Task: estimate the PBE0 result for Pr2Te4O11 (C2/c, monoclinic) (r2SCAN-optimized structure) (remark: 4f levels left out).
Answer: calculated VBM–CBM gap 5.40 eV

Q: What does PBE0 give for Li2MoO3(TeO3) (P2_1/c, monoclinic)?
A: The calculated VBM–CBM gap is 5.06 eV.

Q: What does vdW-DF-cx give for CsBi3Se5 (Pnma, orthorhombic)?
A: The calculated VBM–CBM gap is 0.99 eV.

Q: What does r2SCAN+D4 give for La2S3 (Pnma)?
A: The calculated VBM–CBM gap is 1.32 eV.
When La2S3 (phase not stated) is measured, the band gap is 2.77 eV.

Task: estimate the RPBE result for ZnSc2S4 (Fd-3m).
Answer: calculated VBM–CBM gap 0.72 eV
In the lab, it shows a band gap of 2.1 eV (powder, 300 K, optical).

Q: What does r2SCANh give for pyrite FeS2 (Pa-3) (on the r2SCAN structure)?
A: The calculated VBM–CBM gap is 1.84 eV.

Task: estimate the r2SCANh result for Sr2SnS3F2 (Pnma).
Answer: calculated VBM–CBM gap 3.23 eV
As measured, Sr2SnS3F2 (orthorhombic) has a band gap of 3.06 eV.

Task: estimate the HSE06+D3 result for orthorhombic SiS2 (Ibam, orthorhombic).
Answer: calculated VBM–CBM gap 3.75 eV

Task: estimate the HSE06 result for Li4GeS4 (Pnma).
Answer: calculated VBM–CBM gap 3.66 eV
In experiments on it, the band gap is 4.13 eV (orthorhombic).

Q: What does r2SCAN0 give for NaV2O4 (C2/c, monoclinic)?
A: The calculated VBM–CBM gap is 2.24 eV.

Q: What does r2SCANh give for Ca5(BO3)3F (Cm, monoclinic) (r2SCAN-optimized structure)?
A: The calculated VBM–CBM gap is 5.77 eV.

Task: estimate the r2SCANh result for BaSn2S5 (Pccn, orthorhombic).
Answer: calculated VBM–CBM gap 2.64 eV
In experiments on BaSn2S5 (orthorhombic), the band gap is 2.35 eV (single crystal, approximate value).

Task: estimate the G₀W₀@HSE06 result for CsTmZnTe3 (Cmcm, orthorhombic) (geometry optimized at the r²SCAN+rVV10 level) (remark: 4f levels left out).
Answer: calculated VBM–CBM gap 2.84 eV

Q: What does r2SCAN0 give for Cs2MgSn3Se8 (P2_12_12_1, orthorhombic)?
A: The calculated VBM–CBM gap is 3.33 eV.
When it is measured, the band gap is 1.92 eV (orthorhombic).

Q: What does CAM-B3LYP give for scheelite LiYF4 (r2SCAN-optimized structure)?
A: The calculated VBM–CBM gap is 13.56 eV.
Experiment gives it a band gap of 10.0 eV (scheelite).

Task: estimate the HSE06+D3 result for ZrTe3O8 (Ia-3, cubic).
Answer: calculated VBM–CBM gap 5.13 eV